Calculated properties

ordered Mg0.25Cd0.5Zn0.25Te in Cm, under uniaxial strain of -0.5% in the [001] direction | GGA-PBE | hole mass (harmonic mean over directions) 0.214 m_e | energy relative to the unstrained cell 0.136 meV/atom | uniaxial stress, positive in tension -0.204 GPa
ordered Mg0.5Cd0.25Zn0.25O in Pm | GW (G₀W₀@PBE) | calculated band gap 2.46 eV
PbF2 in Fm-3m | GGA-PBEsol (remark: without LO-TO splitting) | top optical phonon 251 cm-1; vs experiment: highest zone-centre phonon = 257 cm⁻¹ (300 K, Raman scattering)
YSc2InN4 in P2/m | GGA-PBEsol | hole mass (harmonic mean over directions) 0.397 m_e
ordered Hf0.8Zr0.2S0.4Se1.6 in P-3m1, pressure: 3 GPa | PBE+D3(BJ) | change in volume -6.658 %
ordered Ta1.5Nb0.5O5 in Pm | HSE06@PBE | calculated band gap 3.64 eV
Ta3NbC4 in Cmmm | GGA-PBEsol | lattice constant a 6.286 Å | lattice constant b 8.878 Å | lattice constant c 3.146 Å | density 12.94 g/cm³ | mean distance to the nearest neighbour 2.216 Å
Pb2OBr2 in Cmmm | GGA-PBE | mean electron mass 0.19 m_e
fcc elemental rhodium | GGA-PBEsol | bulk modulus 291 GPa; vs experiment: bulk modulus = 276 GPa (fcc)
samarium(II) sulfide in Fm-3m | PET-OMat-S (machine-learned potential) | volume 22.7 Å³/atom; vs experiment: volume = 23.15 Å³/atom (diffraction)
L12 Fe3Ga in Pm-3m | r²SCAN | density of states within about 0.2 eV of the Fermi level 0.400 states/eV per atom | mean Fermi velocity 3.588 10⁵ m/s | spin polarisation near the Fermi level -42.68 % | largest spin moment on one atom 2.553 μB; vs experiment: Fe3Ga (Fm-3m): ordered moment = 2.5 μB (for Fe)
ordered In0.5Ga0.5P in P3m1 | GGA-PBEsol | lowest optical phonon at the zone centre (negative if imaginary) 59.79 cm⁻¹
AgInBi2 intermetallic in P-6m2 | MACE-MPA-0 (machine-learned potential) | volume 29.5 Å³/atom
HfZr2TiN4 in Imm2, -0.75% biaxial strain in the (001) plane | GGA-PBE | volume 11.3 Å³/atom
ordered CuS0.5Te0.5 in Cm | MACE-MPA-0 (machine-learned potential) (remark: doubtful) | volume 21.3 Å³/atom
ordered PbS0.5Se0.5, two-dimensional (2D) nanosheet, under an in-plane biaxial strain of +2% | revPBE | ionization energy 4.67 eV